Relaxed structures from a DFT study of interstitial Co in Sc2O3 (Ia-3)

They can include metastable forms and reference structures, such as a clean host or a free molecule. Learned potentials proposed many of the starting structures, and made any amorphous part.

A periodic cell (CoO48Sc32, charge +3), relaxed in r2SCAN with forces of up to 0.12 eV/Å left:
81
Lattice="0 0 -9.8336 0 9.8336 0 9.8336 0 0" pbc="T T T"
O 3.529 1.293 -8.909
O 6.297 3.646 -8.941
O 1.418 6.192 -8.887
O 8.261 8.499 -8.718
O 8.892 1.401 -8.559
O 3.943 8.428 -8.576
O 0.954 3.513 -8.544
O 3.645 4.007 -8.466
O 6.048 6.489 -8.508
O 1.276 8.926 -8.469
O 6.191 0.979 -8.44
O 8.509 6.035 -8.256
Sc 4.891 2.47 -7.737
Sc 0.187 7.38 -7.696
Sc 2.807 0.024 -7.395
Sc 7.699 0.174 -7.367
Sc 7.072 4.731 -7.396
Sc 2.128 4.88 -7.367
Co 7.385 7.371 -7.383
Sc 4.748 7.355 -7.068
Sc 0.044 2.437 -7.026
O 6.256 8.708 -6.501
O 1.289 0.897 -6.298
O 8.578 3.926 -6.323
O 3.659 5.811 -6.293
O 8.722 8.249 -6.258
O 3.982 1.391 -6.222
O 5.879 3.504 -6.206
O 0.994 6.31 -6.188
O 6.506 6.242 -6.046
O 1.406 3.611 -5.854
O 3.519 8.545 -5.877
O 8.473 1.261 -5.823
Sc 0.027 0.004 -4.873
Sc 4.879 0.014 -4.915
Sc 2.463 2.097 -4.926
Sc 7.398 2.792 -4.895
Sc 0.018 4.9 -4.912
Sc 4.916 4.859 -4.905
Sc 2.482 7.013 -4.887
Sc 7.373 7.685 -4.747
O 6.302 1.276 -4.02
O 3.551 3.622 -4
O 1.406 8.529 -3.978
O 8.441 6.176 -3.939
O 5.826 8.456 -3.66
O 0.933 1.367 -3.634
O 8.911 3.511 -3.624
O 4.023 6.287 -3.644
O 3.636 0.917 -3.549
O 6.226 3.967 -3.525
O 1.307 5.842 -3.526
O 8.56 8.875 -3.517
Sc 4.929 2.447 -2.822
Sc 0.035 7.354 -2.805
Sc 7.027 0.029 -2.484
Sc 2.821 4.913 -2.473
Sc 2.113 9.824 -2.46
Sc 7.744 4.876 -2.447
Sc 0.007 2.457 -2.11
Sc 4.899 7.384 -2.126
O 8.544 0.938 -1.404
O 1.3 3.987 -1.38
O 6.208 5.864 -1.413
O 3.628 8.897 -1.403
O 5.858 1.393 -1.307
O 4.002 3.538 -1.297
O 8.944 6.282 -1.271
O 0.912 8.451 -1.288
O 3.529 6.208 -0.953
O 6.328 8.562 -0.992
O 1.383 1.282 -0.931
O 8.468 3.628 -0.911
Sc 7.4 7.053 -0.183
Sc 4.907 4.9 -0.057
Sc 0.02 0.043 -0.025
Sc 4.918 0.005 -0.018
Sc 7.371 2.114 -0.033
Sc 2.473 2.805 -0.005
Sc 0.058 4.891 -0.018
Sc 2.452 7.725 -0.043

A periodic cell (CoO48Sc32, charge +3, atomic moments summing to 2 μB), relaxed in r2SCAN with forces of up to 0.18 eV/Å left:
81
Lattice="0 0 -9.8336 0 9.8336 0 9.8336 0 0" pbc="T T T"
O 6.276 3.617 -8.952
O 3.514 1.295 -8.903
O 1.416 6.197 -8.875
O 8.157 8.462 -8.655
O 5.944 6.385 -8.552
O 3.924 8.437 -8.565
O 8.881 1.384 -8.54
O 0.942 3.52 -8.536
O 3.63 3.998 -8.458
O 1.247 8.923 -8.456
O 6.181 0.972 -8.425
O 8.525 5.982 -8.326
Sc 4.876 2.465 -7.733
Sc 0.185 7.375 -7.675
Sc 2.788 0.034 -7.385
Sc 7.063 4.713 -7.437
Sc 2.127 4.881 -7.365
Co 7.376 7.374 -7.373
Sc 7.686 0.2 -7.313
Sc 4.731 7.373 -7.075
Sc 0.039 2.45 -7.015
O 6.224 8.764 -6.421
O 1.285 0.916 -6.292
O 8.567 3.941 -6.323
O 3.669 5.824 -6.294
O 3.973 1.395 -6.213
O 5.869 3.529 -6.209
O 0.991 6.311 -6.184
O 8.806 8.363 -6.196
O 6.593 6.285 -6.093
O 3.5 8.552 -5.875
O 8.473 1.295 -5.798
O 1.402 3.62 -5.846
Sc 0.024 0 -4.878
Sc 4.88 0.013 -4.913
Sc 2.451 2.098 -4.912
Sc 7.386 2.809 -4.888
Sc 4.881 4.846 -4.888
Sc 0.011 4.907 -4.906
Sc 2.478 7.022 -4.88
Sc 7.397 7.739 -4.73
O 6.298 1.281 -4.01
O 3.54 3.625 -3.993
O 1.409 8.533 -3.963
O 8.43 6.193 -3.944
O 0.935 1.383 -3.62
O 8.901 3.526 -3.621
O 4.011 6.29 -3.64
O 5.829 8.461 -3.639
O 3.632 0.926 -3.537
O 6.209 3.973 -3.528
O 1.298 5.848 -3.521
O 8.563 8.894 -3.482
Sc 4.92 2.445 -2.807
Sc 0.032 7.36 -2.792
Sc 2.109 0.001 -2.462
Sc 7.018 0.035 -2.463
Sc 2.805 4.913 -2.455
Sc 7.733 4.881 -2.452
Sc 9.831 2.471 -2.109
Sc 4.884 7.388 -2.124
O 8.542 0.942 -1.388
O 1.284 3.99 -1.378
O 6.186 5.855 -1.433
O 3.618 8.901 -1.396
O 5.848 1.388 -1.294
O 3.981 3.533 -1.296
O 8.921 6.288 -1.275
O 0.905 8.457 -1.276
O 3.508 6.214 -0.953
O 6.32 8.555 -0.971
O 1.377 1.29 -0.923
O 8.451 3.633 -0.906
Sc 7.354 7.009 -0.184
Sc 4.904 0.007 -0.01
Sc 0.037 0.069 -0.029
Sc 7.364 2.104 -0.027
Sc 2.463 2.817 -0.003
Sc 0.035 4.902 -0.002
Sc 4.893 4.914 -0.036
Sc 2.439 7.726 -0.037

A periodic cell (CoO48Sc32, charge +1, atomic moments summing to 2 μB), relaxed in r2SCAN with forces of up to 0.12 eV/Å left:
81
Lattice="0 0 -9.8336 0 9.8336 0 9.8336 0 0" pbc="T T T"
O 3.437 1.274 -8.888
O 6.306 3.62 -8.905
O 1.391 6.191 -8.897
O 8.393 8.504 -8.889
Co 1.238 1.236 -8.602
O 8.93 1.357 -8.561
O 0.95 3.435 -8.566
O 5.859 6.3 -8.552
O 3.632 3.982 -8.478
O 3.988 8.414 -8.54
O 1.28 8.928 -8.481
O 6.192 0.941 -8.45
O 8.549 5.831 -8.447
Sc 4.906 2.457 -7.729
Sc 9.829 7.359 -7.729
Sc 2.109 4.903 -7.383
Sc 7.009 4.914 -7.385
Sc 7.716 9.825 -7.376
Sc 2.898 9.738 -7.312
Sc 4.937 7.344 -7.022
Sc 9.737 2.528 -6.942
O 1.274 0.952 -6.403
O 8.499 4.026 -6.274
O 3.621 5.831 -6.327
O 6.207 8.888 -6.319
O 3.983 1.362 -6.207
O 5.833 3.512 -6.218
O 0.935 6.305 -6.218
O 8.899 8.443 -6.219
O 8.414 1.297 -5.852
O 1.362 3.63 -5.857
O 6.308 6.197 -5.861
O 3.566 8.499 -5.814
Sc 2.457 2.11 -4.933
Sc 7.346 2.815 -4.903
Sc 4.913 4.912 -4.929
Sc 9.822 4.933 -4.906
Sc 2.456 7.008 -4.926
Sc 7.375 7.722 -4.929
Sc 4.934 9.822 -4.906
Sc 9.825 9.825 -4.93
O 6.301 1.286 -3.98
O 3.514 3.622 -4.008
O 8.427 6.205 -3.981
O 1.393 8.547 -4.008
O 0.942 1.391 -3.647
O 8.89 3.521 -3.633
O 3.98 6.306 -3.641
O 5.859 8.427 -3.635
O 3.622 0.935 -3.533
O 6.199 3.979 -3.533
O 1.288 5.858 -3.54
O 8.546 8.897 -3.536
Sc 4.917 2.454 -2.831
Sc 9.828 7.356 -2.843
Sc 2.816 4.936 -2.495
Sc 7.724 4.912 -2.465
Sc 2.109 9.83 -2.48
Sc 6.999 9.827 -2.483
Sc 9.826 2.464 -2.123
Sc 4.912 7.374 -2.117
O 8.505 0.951 -1.446
O 1.298 3.988 -1.425
O 6.205 5.858 -1.412
O 3.619 8.899 -1.398
O 5.831 1.391 -1.29
O 4.025 3.565 -1.341
O 8.899 6.305 -1.294
O 0.95 8.393 -1.335
O 3.521 6.207 -0.951
O 1.357 1.278 -0.909
O 8.442 3.62 -0.942
O 6.305 8.544 -0.942
Sc 9.67 9.669 -0.169
Sc 2.526 2.897 -0.102
Sc 7.361 2.11 -0.011
Sc 4.935 4.933 -0.017
Sc 9.824 4.908 -0.015
Sc 7.358 6.997 -0.011
Sc 2.465 7.716 -0.013
Sc 4.908 9.822 -0.015

A periodic cell (CoO48Sc32, charge -1), relaxed in r2SCAN with forces of up to 0.17 eV/Å left:
81
Lattice="0 0 -9.8336 0 9.8336 0 9.8336 0 0" pbc="T T T"
Sc 2.425 2.774 -9.814
O 8.389 8.507 -8.953
O 3.585 1.299 -8.936
O 6.321 3.634 -8.915
O 1.411 6.199 -8.927
O 8.897 1.423 -8.563
O 5.849 6.3 -8.556
O 4.047 8.442 -8.575
O 6.227 0.945 -8.463
O 0.937 3.58 -8.544
O 8.546 5.845 -8.461
O 1.372 8.789 -8.513
O 3.632 3.974 -8.446
Co 0.474 0.416 -7.763
Sc 4.948 2.465 -7.748
Sc 9.824 7.387 -7.746
Sc 2.885 0.023 -7.403
Sc 7.761 0.009 -7.389
Sc 2.122 4.946 -7.396
Sc 7.021 4.928 -7.389
Sc 0.015 2.567 -6.972
Sc 4.937 7.392 -7.036
O 8.518 4.065 -6.272
O 3.641 5.872 -6.329
O 6.207 8.908 -6.318
O 1.376 0.999 -6.212
O 4.032 1.423 -6.216
O 5.854 3.547 -6.219
O 0.951 6.344 -6.225
O 8.85 8.393 -6.196
O 6.31 6.217 -5.863
O 3.547 8.553 -5.862
O 8.406 1.333 -5.798
O 1.427 3.698 -5.832
Sc 4.935 0.024 -4.937
Sc 9.821 0.016 -4.949
Sc 2.48 2.14 -4.91
Sc 7.374 2.843 -4.916
Sc 4.92 4.932 -4.93
Sc 0.006 4.96 -4.919
Sc 2.471 7.044 -4.939
Sc 7.363 7.731 -4.922
O 6.301 1.314 -3.98
O 3.543 3.653 -3.971
O 8.434 6.218 -3.983
O 1.393 8.556 -4.029
O 0.948 1.41 -3.637
O 8.91 3.553 -3.635
O 3.984 6.323 -3.644
O 5.848 8.457 -3.644
O 3.641 0.957 -3.535
O 6.205 4.001 -3.522
O 1.301 5.874 -3.532
O 8.545 8.902 -3.527
Sc 4.926 2.471 -2.807
Sc 0.007 7.388 -2.84
Sc 2.123 0.003 -2.499
Sc 7.022 0.021 -2.489
Sc 2.811 4.919 -2.462
Sc 7.738 4.924 -2.463
Sc 0.016 2.47 -2.133
Sc 4.932 7.381 -2.128
O 8.528 0.986 -1.462
O 1.297 3.982 -1.402
O 6.201 5.844 -1.414
O 1.007 8.389 -1.364
O 3.656 8.899 -1.425
O 5.864 1.407 -1.302
O 3.963 3.513 -1.287
O 8.901 6.325 -1.31
O 1.41 1.279 -1.003
O 8.45 3.646 -0.951
O 3.546 6.195 -0.963
O 6.328 8.541 -0.983
Sc 9.8 9.766 -0.132
Sc 4.954 0.001 -0.027
Sc 7.405 2.11 -0.012
Sc 0.011 4.932 -0.015
Sc 4.917 4.9 -0.013
Sc 7.368 7.005 -0.019
Sc 2.496 7.714 -0.032

A periodic cell (CoO48Sc32, charge -3), relaxed in r2SCAN with forces of up to 0.11 eV/Å left:
81
Lattice="0 0 -9.8336 0 9.8336 0 9.8336 0 0" pbc="T T T"
Sc 7.407 2.075 -9.801
Sc 4.892 4.876 -9.819
Sc 9.817 4.95 -9.809
Sc 7.364 6.989 -9.822
Sc 4.945 9.812 -9.832
Sc 2.362 2.732 -9.732
O 3.623 1.296 -8.95
O 8.362 8.504 -8.989
O 6.315 3.617 -8.893
O 1.408 6.212 -8.906
O 1.4 8.851 -8.677
O 4.032 8.41 -8.569
O 8.928 1.382 -8.537
O 0.888 3.617 -8.513
O 5.82 6.283 -8.533
O 6.235 0.921 -8.435
O 3.605 3.96 -8.412
O 8.516 5.844 -8.447
Sc 4.944 2.434 -7.734
Sc 0.014 7.523 -7.692
Co 0.532 0.278 -7.621
Sc 2.841 0.033 -7.407
Sc 7.013 4.933 -7.367
Sc 2.079 4.957 -7.376
Sc 7.804 9.775 -7.351
Sc 0.012 2.511 -6.97
Sc 4.901 7.393 -7.015
O 8.505 4.044 -6.271
O 3.612 5.855 -6.303
O 6.147 8.888 -6.295
O 1.365 1.101 -6.17
O 4.017 1.43 -6.194
O 5.838 3.532 -6.2
O 0.935 6.342 -6.201
O 8.667 8.175 -6.124
O 8.353 1.316 -5.775
O 1.398 3.714 -5.801
O 6.254 6.179 -5.836
O 3.52 8.54 -5.825
Sc 9.812 9.754 -5.091
Sc 4.904 0.019 -4.934
Sc 2.444 2.141 -4.871
Sc 7.361 2.821 -4.903
Sc 4.886 4.904 -4.913
Sc 9.806 4.96 -4.917
Sc 2.44 7.039 -4.93
Sc 7.279 7.679 -4.854
O 1.364 8.533 -4.02
O 6.277 1.302 -3.95
O 3.522 3.643 -3.932
O 8.384 6.168 -3.941
O 0.921 1.397 -3.622
O 8.886 3.537 -3.62
O 3.961 6.303 -3.623
O 5.772 8.474 -3.602
O 3.617 0.953 -3.512
O 6.176 3.977 -3.494
O 1.273 5.854 -3.511
O 8.499 8.857 -3.5
Sc 4.902 2.451 -2.77
Sc 9.796 7.383 -2.837
Sc 7.014 0 -2.472
Sc 2.077 9.826 -2.511
Sc 2.782 4.897 -2.431
Sc 7.713 4.894 -2.429
Sc 0.003 2.452 -2.127
Sc 4.907 7.367 -2.104
O 8.519 0.976 -1.443
O 1.273 3.973 -1.368
O 6.176 5.821 -1.391
O 0.964 8.385 -1.386
O 3.634 8.888 -1.426
O 5.863 1.388 -1.276
O 3.943 3.489 -1.252
O 8.879 6.308 -1.296
O 1.395 1.277 -1.014
O 3.532 6.166 -0.953
O 6.306 8.519 -0.971
O 8.429 3.633 -0.922
Sc 2.469 7.704 -0.052
Sc 9.829 9.804 -0.079

A periodic cell (CoO48Sc32, charge -2, atomic moments summing to 0.7 μB), relaxed in r2SCAN with forces of up to 0.17 eV/Å left:
81
Lattice="0 0 -9.8336 0 9.8336 0 9.8336 0 0" pbc="T T T"
Sc 7.4 2.079 -9.805
Sc 2.392 2.749 -9.767
Sc 4.895 4.879 -9.823
Sc 9.822 4.936 -9.818
Sc 7.359 6.992 -9.827
O 8.366 8.504 -8.967
O 3.597 1.291 -8.937
O 6.313 3.617 -8.892
O 1.403 6.195 -8.907
O 4.021 8.414 -8.566
O 1.357 8.809 -8.64
O 8.926 1.371 -8.528
O 0.904 3.585 -8.521
O 5.826 6.284 -8.537
O 6.226 0.922 -8.436
O 3.612 3.96 -8.418
O 8.524 5.842 -8.442
Sc 4.935 2.437 -7.731
Sc 9.831 7.458 -7.708
Co 0.528 0.277 -7.626
Sc 2.841 0.016 -7.393
Sc 2.093 4.945 -7.377
Sc 7.006 4.927 -7.368
Sc 7.772 9.789 -7.353
Sc 9.828 2.538 -6.968
Sc 4.904 7.386 -7.019
O 8.503 4.045 -6.263
O 3.616 5.857 -6.307
O 6.157 8.89 -6.296
O 1.337 1.099 -6.178
O 4.006 1.424 -6.193
O 5.835 3.532 -6.2
O 0.931 6.336 -6.206
O 8.719 8.255 -6.138
O 8.364 1.32 -5.786
O 1.396 3.713 -5.807
O 6.266 6.188 -5.842
O 3.521 8.54 -5.833
Sc 9.811 9.785 -5.029
Sc 4.902 0.018 -4.927
Sc 2.446 2.145 -4.877
Sc 7.354 2.823 -4.899
Sc 4.89 4.911 -4.911
Sc 9.81 4.958 -4.907
Sc 2.441 7.035 -4.928
Sc 7.299 7.693 -4.872
O 6.277 1.301 -3.954
O 1.368 8.539 -4.017
O 3.52 3.644 -3.94
O 8.391 6.182 -3.948
O 0.922 1.393 -3.617
O 8.886 3.536 -3.618
O 3.96 6.308 -3.625
O 5.791 8.464 -3.61
O 3.618 0.953 -3.513
O 6.18 3.981 -3.497
O 1.275 5.859 -3.511
O 8.509 8.872 -3.505
Sc 4.903 2.454 -2.777
Sc 9.803 7.379 -2.834
Sc 7.009 0.002 -2.471
Sc 2.088 9.825 -2.501
Sc 2.787 4.903 -2.437
Sc 7.715 4.898 -2.432
Sc 0.001 2.453 -2.123
Sc 4.908 7.366 -2.106
O 8.515 0.972 -1.438
O 1.275 3.97 -1.375
O 6.181 5.826 -1.391
O 0.966 8.387 -1.38
O 3.634 8.888 -1.419
O 5.858 1.392 -1.276
O 3.943 3.493 -1.259
O 8.881 6.306 -1.293
O 1.39 1.272 -0.994
O 3.53 6.171 -0.951
O 6.306 8.523 -0.967
O 8.431 3.627 -0.92
Sc 9.811 9.783 -0.095
Sc 2.47 7.699 -0.047
Sc 4.938 9.815 -0.001

A periodic cell (CoO48Sc32, charge +2, atomic moments summing to 1 μB), relaxed in r2SCAN with forces of up to 0.11 eV/Å left:
81
Lattice="0 0 -9.8336 0 9.8336 0 9.8336 0 0" pbc="T T T"
O 3.528 1.289 -8.911
O 6.288 3.606 -8.944
O 1.405 6.205 -8.883
O 8.31 8.504 -8.74
O 8.905 1.407 -8.554
O 5.889 6.325 -8.587
O 3.955 8.432 -8.572
O 0.942 3.526 -8.543
O 3.632 3.985 -8.461
O 1.286 8.923 -8.465
O 6.204 0.955 -8.439
O 8.49 6.005 -8.301
Sc 4.895 2.452 -7.744
Sc 0.149 7.404 -7.683
Sc 2.812 0.018 -7.393
Sc 7.737 0.153 -7.353
Sc 7.031 4.751 -7.411
Sc 2.122 4.888 -7.372
Co 7.385 7.369 -7.382
Sc 4.786 7.333 -7.08
Sc 0.04 2.453 -7.019
O 6.279 8.732 -6.463
O 1.303 0.918 -6.302
O 8.564 3.95 -6.325
O 3.649 5.813 -6.299
O 3.993 1.378 -6.221
O 5.866 3.497 -6.209
O 0.982 6.306 -6.191
O 8.88 8.413 -6.176
O 6.46 6.234 -6.023
O 1.409 3.616 -5.853
O 3.53 8.535 -5.882
O 8.482 1.298 -5.819
Sc 2.47 2.097 -4.922
Sc 7.396 2.801 -4.901
Sc 0.017 4.904 -4.918
Sc 4.93 4.881 -4.916
Sc 2.479 7.015 -4.896
Sc 0.028 9.826 -4.892
Sc 4.897 9.832 -4.924
Sc 7.414 7.717 -4.79
O 6.312 1.271 -4.016
O 3.56 3.623 -4.008
O 8.45 6.188 -3.955
O 1.419 8.532 -3.966
O 5.851 8.447 -3.659
O 3.649 0.911 -3.551
O 0.959 1.39 -3.621
O 8.91 3.518 -3.625
O 4.013 6.29 -3.648
O 6.224 3.968 -3.531
O 1.305 5.843 -3.526
O 8.569 8.884 -3.488
Sc 4.929 2.447 -2.822
Sc 0.036 7.359 -2.796
Sc 2.114 0.001 -2.459
Sc 7.029 0.019 -2.475
Sc 2.818 4.903 -2.472
Sc 7.742 4.887 -2.456
Sc 0.008 2.457 -2.108
Sc 4.899 7.379 -2.135
O 8.546 0.937 -1.399
O 1.286 3.994 -1.378
O 6.199 5.854 -1.443
O 3.63 8.896 -1.405
O 5.859 1.387 -1.305
O 3.977 3.516 -1.309
O 8.918 6.292 -1.271
O 0.923 8.447 -1.282
O 3.517 6.205 -0.965
O 6.32 8.55 -0.977
O 1.377 1.281 -0.921
O 8.457 3.634 -0.915
Sc 7.355 7.021 -0.141
Sc 0.006 0.023 -0.015
Sc 4.919 0 -0.014
Sc 7.374 2.103 -0.029
Sc 2.464 2.808 -0.007
Sc 0.037 4.907 -0.005
Sc 4.909 4.912 -0.035
Sc 2.459 7.724 -0.035

A periodic cell (CoO48Sc32, charge +2, atomic moments summing to 2.9 μB), relaxed in r2SCAN with forces of up to 0.11 eV/Å left:
81
Lattice="0 0 -9.8336 0 9.8336 0 9.8336 0 0" pbc="T T T"
Sc 0.032 4.901 -9.83
O 3.532 1.29 -8.912
O 6.296 3.624 -8.936
O 1.431 6.197 -8.892
O 8.36 8.534 -8.809
O 8.9 1.415 -8.556
O 3.962 8.43 -8.562
O 0.955 3.517 -8.543
O 3.643 3.995 -8.459
O 5.955 6.391 -8.544
O 1.295 8.921 -8.47
O 6.204 0.961 -8.445
O 8.545 5.942 -8.352
Sc 4.895 2.456 -7.742
Sc 0.171 7.385 -7.723
Sc 2.809 0.022 -7.393
Sc 7.728 0.159 -7.366
Sc 7.04 4.746 -7.398
Sc 2.125 4.883 -7.371
Co 7.385 7.369 -7.381
Sc 0.04 2.449 -7.022
Sc 4.764 7.352 -7.039
O 6.223 8.797 -6.41
O 1.291 0.909 -6.306
O 8.564 3.944 -6.319
O 3.64 5.815 -6.294
O 3.98 1.387 -6.222
O 5.87 3.488 -6.207
O 0.974 6.308 -6.201
O 8.813 8.349 -6.219
O 6.409 6.205 -5.954
O 1.405 3.615 -5.853
O 3.505 8.543 -5.871
O 8.473 1.279 -5.828
Sc 4.902 0.005 -4.933
Sc 2.465 2.097 -4.917
Sc 7.395 2.793 -4.896
Sc 0.017 4.903 -4.916
Sc 4.936 4.886 -4.913
Sc 2.471 7.008 -4.893
Sc 0.021 9.818 -4.898
Sc 7.369 7.711 -4.762
O 6.309 1.275 -4.008
O 3.549 3.621 -3.997
O 8.445 6.189 -3.958
O 1.405 8.528 -3.977
O 0.938 1.372 -3.634
O 8.913 3.515 -3.628
O 4.011 6.293 -3.641
O 5.832 8.458 -3.64
O 3.637 0.92 -3.546
O 6.224 3.964 -3.528
O 1.304 5.841 -3.529
O 8.557 8.881 -3.502
Sc 4.922 2.448 -2.821
Sc 0.035 7.358 -2.806
Sc 2.11 0 -2.463
Sc 7.026 0.026 -2.469
Sc 2.822 4.904 -2.469
Sc 7.745 4.88 -2.461
Sc 0.015 2.456 -2.109
Sc 4.901 7.38 -2.124
O 8.546 0.94 -1.402
O 1.298 3.985 -1.384
O 6.212 5.858 -1.428
O 3.631 8.898 -1.403
O 5.856 1.389 -1.301
O 3.999 3.533 -1.297
O 8.937 6.282 -1.289
O 0.926 8.443 -1.289
O 3.532 6.209 -0.954
O 6.324 8.55 -0.974
O 1.387 1.282 -0.934
O 8.461 3.63 -0.923
Sc 7.401 7.028 -0.167
Sc 0 0.017 -0.018
Sc 4.919 0 -0.015
Sc 7.376 2.111 -0.033
Sc 2.47 2.808 -0.014
Sc 4.917 4.921 -0.03
Sc 2.466 7.73 -0.038

A periodic cell (CoO48Sc32, charge +4, atomic moments summing to 1 μB), relaxed in r2SCAN with forces of up to 0.21 eV/Å left:
81
Lattice="0 0 -9.8336 0 9.8336 0 9.8336 0 0" pbc="T T T"
O 6.294 3.648 -8.951
O 3.529 1.294 -8.908
O 1.411 6.191 -8.883
O 8.204 8.488 -8.684
O 8.889 1.393 -8.56
O 3.932 8.422 -8.579
O 0.955 3.51 -8.546
O 3.645 4.007 -8.47
O 6.077 6.525 -8.5
O 1.265 8.935 -8.469
O 6.186 0.987 -8.436
O 8.504 6.062 -8.213
Sc 4.884 2.471 -7.735
Sc 0.232 7.384 -7.683
Sc 2.804 0.031 -7.396
Sc 7.689 0.22 -7.362
Sc 7.08 4.685 -7.403
Sc 2.131 4.874 -7.368
Co 7.386 7.369 -7.382
Sc 4.704 7.353 -7.079
Sc 0.052 2.435 -7.028
O 6.265 8.677 -6.549
O 1.29 0.897 -6.294
O 8.582 3.917 -6.328
O 3.67 5.803 -6.294
O 8.694 8.213 -6.262
O 3.981 1.395 -6.218
O 5.881 3.511 -6.203
O 1.004 6.315 -6.184
O 6.566 6.25 -6.08
O 1.407 3.612 -5.856
O 3.526 8.549 -5.88
O 8.475 1.255 -5.813
Sc 0.044 0.024 -4.852
Sc 4.857 0.027 -4.892
Sc 2.462 2.103 -4.921
Sc 7.399 2.791 -4.887
Sc 4.896 4.84 -4.889
Sc 0.024 4.896 -4.907
Sc 2.488 7.015 -4.882
Sc 7.372 7.676 -4.702
O 6.3 1.274 -4.022
O 3.547 3.62 -3.995
O 1.412 8.53 -3.978
O 8.437 6.172 -3.931
O 5.82 8.457 -3.667
O 0.938 1.374 -3.631
O 8.91 3.513 -3.624
O 4.023 6.283 -3.642
O 3.635 0.922 -3.543
O 6.223 3.966 -3.521
O 1.308 5.844 -3.527
O 8.563 8.873 -3.523
Sc 4.929 2.444 -2.816
Sc 0.044 7.354 -2.802
Sc 7.029 0.036 -2.484
Sc 2.815 4.912 -2.472
Sc 2.116 9.826 -2.46
Sc 7.741 4.869 -2.445
Sc 0.008 2.46 -2.115
Sc 4.892 7.384 -2.129
O 8.547 0.939 -1.409
O 1.3 3.982 -1.387
O 6.204 5.865 -1.407
O 3.627 8.895 -1.405
O 5.859 1.391 -1.305
O 3.998 3.531 -1.3
O 8.95 6.283 -1.263
O 0.911 8.455 -1.288
O 3.524 6.207 -0.954
O 6.332 8.566 -1
O 1.389 1.284 -0.935
O 8.471 3.63 -0.908
Sc 7.397 7.062 -0.228
Sc 4.892 4.881 -0.077
Sc 4.911 0.008 -0.023
Sc 0.04 0.064 -0.041
Sc 7.372 2.113 -0.043
Sc 2.473 2.802 -0.009
Sc 0.079 4.879 -0.038
Sc 2.448 7.724 -0.05

A periodic cell (CoO48Sc32, charge +4, atomic moments summing to 2.9 μB), relaxed in r2SCAN with forces of up to 0.15 eV/Å left:
81
Lattice="0 0 -9.8336 0 9.8336 0 9.8336 0 0" pbc="T T T"
O 6.281 3.599 -8.964
O 3.526 1.287 -8.91
O 1.401 6.199 -8.871
O 8.122 8.459 -8.653
O 5.926 6.355 -8.583
O 3.916 8.431 -8.585
O 8.896 1.376 -8.549
O 0.947 3.518 -8.549
O 3.638 3.991 -8.467
O 1.25 8.934 -8.461
O 6.19 0.961 -8.416
O 8.483 6.071 -8.222
Sc 4.877 2.455 -7.741
Sc 0.233 7.398 -7.641
Sc 2.801 0.037 -7.391
Sc 7.057 4.672 -7.446
Sc 2.134 4.869 -7.374
Co 7.386 7.369 -7.381
Sc 7.711 0.232 -7.318
Sc 4.703 7.34 -7.123
Sc 0.059 2.45 -7.022
O 6.287 8.667 -6.542
O 1.297 0.912 -6.296
O 8.578 3.943 -6.348
O 3.686 5.803 -6.303
O 3.989 1.387 -6.214
O 5.875 3.528 -6.213
O 1.018 6.307 -6.179
O 8.843 8.384 -6.18
O 6.648 6.28 -6.11
O 1.411 3.618 -5.854
O 3.535 8.541 -5.893
O 8.488 1.304 -5.799
Sc 0.042 0.001 -4.88
Sc 4.858 0.024 -4.891
Sc 2.457 2.1 -4.922
Sc 7.397 2.807 -4.892
Sc 4.881 4.829 -4.883
Sc 0.027 4.898 -4.911
Sc 2.496 7.021 -4.878
Sc 7.443 7.736 -4.702
O 6.306 1.273 -4.026
O 3.547 3.615 -3.995
O 1.426 8.529 -3.967
O 8.442 6.187 -3.938
O 4.02 6.28 -3.65
O 5.846 8.451 -3.678
O 0.956 1.385 -3.626
O 8.909 3.524 -3.63
O 3.643 0.92 -3.541
O 6.219 3.964 -3.528
O 1.304 5.843 -3.524
O 8.584 8.889 -3.471
Sc 4.93 2.444 -2.805
Sc 0.055 7.355 -2.783
Sc 7.03 0.039 -2.476
Sc 2.813 4.908 -2.466
Sc 7.74 4.867 -2.454
Sc 2.119 9.83 -2.466
Sc 0.007 2.46 -2.125
Sc 4.88 7.383 -2.149
O 6.184 5.849 -1.459
O 8.551 0.941 -1.403
O 1.292 3.985 -1.388
O 3.631 8.896 -1.408
O 5.861 1.381 -1.299
O 3.98 3.521 -1.305
O 8.924 6.289 -1.252
O 0.915 8.458 -1.28
O 3.511 6.208 -0.965
O 6.327 8.551 -0.993
O 1.389 1.289 -0.935
O 8.464 3.632 -0.905
Sc 7.326 7.002 -0.228
Sc 2.44 7.718 -0.054
Sc 4.908 0.005 -0.02
Sc 0.054 0.076 -0.048
Sc 7.375 2.097 -0.037
Sc 2.477 2.805 -0.008
Sc 0.078 4.882 -0.039
Sc 4.894 4.903 -0.048
